[hybrid DFT (HSE06)] Ca5Cu2Cd (Fmmm), La-on-Ca substitution (La_Ca) (9-fold site), substitution level 1/20: density of states within about 0.4 eV of the Fermi level = 0.594 states/eV per atom
[DFT (r2SCAN)] LaNiSnSi (Cmcm): volume = 20.8 Å³/atom
[r2SCAN+D3(BJ)-ATM] Hf3InN (Cmcm): density of states within about 0.4 eV of the Fermi level = 0.462 states/eV per atom
[HSE12s] BaPt3(10-10) (R-3m), 6.6 Å thin film (remark: doubtful: it includes the strain energy of another functional's geometry): surface energy = 1.39 J/m2
[hybrid DFT (HSE06)] Ge2AlTaO6, sheet: electron affinity = 2.63 eV
[optB88-vdW] AuCuIn (I4mm): density of states within about 0.2 eV of the Fermi level = 0.286 states/eV per atom, mean Fermi velocity = 11.44 10⁵ m/s
[HSE12s] SrAg2Al2(110) (P4/nmm), 6.6 Å thin film (remark: doubtful): density of states within about 0.2 eV of the Fermi level = 0.434 states/eV per atom
[GFN1-xTB (tight binding)] corundum-type Ti2O3, Sn-on-Ti substitution (Sn_Ti), substitution level 1/16: density of states within about 0.4 eV of the Fermi level = 1.477 states/eV per atom
[MACE-MPA-0 (machine-learned potential)] Y2PdCu3Ga4 (P-4m2), neutral Y monovacancy (V_Y), 30-site supercell, all Δμ = 0 relative to the elemental phases: defect formation energy = 3.49 eV
[PET-OMAD-S (machine-learned potential)] Ti2Mo3Si4 (P21/c), Bi-on-Si substitution (Bi_Si) (next to 4 Mo, 1 Si and 4 Ti), substitution level 1/16: substitution energy = 3.18 eV
[WC] Pt2Si (I4/mmm), Pb-on-Si substitution (Pb_Si), substitution level 1/8 (remark: doubtful: it includes the strain energy of another functional's geometry): substitution energy = 3.44 eV
[DFT-PBEsol] Ir3Pt(11-20) (R-3m), 8.2 Å thin film: surface energy = 3.02 J/m2
[vdW-DF] HfW3N2 (P4mm), O-on-N substitution (O_N) (next to 4 Hf and 2 W), substitution level 1/8 (remark: doubtful: it includes the strain energy of another functional's geometry): substitution energy = -1.27 eV
[hybrid DFT (HSE06)] RuO2 (Pa-3), Ga-on-Ru substitution (Ga_Ru), substitution level 1/8: density of states within about 0.4 eV of the Fermi level = 0.261 states/eV per atom
[hybrid DFT (HSE06)] LaYRuPd(110) (F-43m), 7.4 Å thin film: work function = 3.27 eV
[DFT (r2SCAN)] MgNbCo2(110) (Fm-3m), 6.3 Å thin film: work function = 4.36 eV
[SevenNet-l3i5 (machine-learned potential)] Co2PdNi4 (R3m) (remark: without LO-TO splitting): top optical phonon = 364 cm-1
[DFT (r2SCAN)] Ca2Co2CuO5 (Amm2): mean distance from Co to its 4 nearest neighbours = 1.912 Å
[HSEsol] hexagonal CsVCl3(11-20), 7.2 Å thin film (remark: not the ground state): computed band gap = 2.98 eV
[DFT (r2SCAN)] pyrite-type PbO2 (Pa-3), Zn substituting for Pb, 25% Zn: net spin moment of the cell = 2.016 μB, largest spin moment on one atom = 0.343 μB
[HSE06+D3] ZrSn2S2Se4 (Cm): lattice constant a = 14.35 Å, lattice constant b = 3.742 Å, lattice constant c = 8.977 Å, density = 5.079 g/cm³, mean distance to the nearest neighbour = 2.616 Å, β of the conventional cell = 106.0 °
[PET-OMat-S (machine-learned potential)] PdNb2Te4Se2 (Cm) (remark: doubtful: it includes the strain energy of another functional's geometry): energy of mixing from PdNb2Se6 and PdNb2Te6 in the C2/m structure = 0.434 meV/atom
[hybrid DFT (HSE06)] Pd3PtCu2Al2 (Fmm2): bulk modulus = 171 GPa
[hybrid DFT (HSE06)] FePt2Ga(100) (I4/mmm), 7.8 Å thin film: density of states within about 0.2 eV of the Fermi level = 0.309 states/eV per atom
[DFT-PBEsol] CaIn2Ga2 (I4/mmm), neutral Ca interstitial (Ca_i), 25-site supercell: density of states within about 0.4 eV of the Fermi level = 0.404 states/eV per atom
[hybrid DFT (HSE06)] InGa2Al5N8 (Pmm2), neutral N monovacancy (V_N) (site 3 of 6), 32-site supercell: computed widest gap near the Fermi level = 2.345 eV, computed gap between filled and empty levels = 0.000 eV
[DFT-PBEsol] GeGa2O4 (Ama2), N-on-O substitution (N_O) (site 1 of 3), substitution level 1/24: net spin moment of the cell = 1 μB, largest spin moment on one atom = 0.305 μB
[DFT-PBEsol] YVGe (P4/nmm), (100) surface, 3.9 Å film: density of states within about 0.2 eV of the Fermi level = 1.197 states/eV per atom, spin polarisation near the Fermi level = -18.43 %, largest spin moment on one atom = 0.189 μB
[DSH] 2H-WSe2: computed widest gap near the Fermi level = 1.707 eV, computed gap between filled and empty levels = 1.707 eV; vs measured: band gap 1.2 eV (2H)
[DFT (r2SCAN)] In2Al2BAs5 (R3m), neutral In monovacancy (V_In) (site 1 of 2), 40-site supercell: mean outward shift of the defect site's first shell of neighbours = -0.390 Å, largest shift of a host atom = 0.407 Å
[DFT (LDA)] SrIrCoO6 (P312): density of states within about 0.2 eV of the Fermi level = 0.796 states/eV per atom
[hybrid DFT (HSE06)] Ru4NiSi5(100) (C2/m), 5.9 Å thin film: work function = 4.72 eV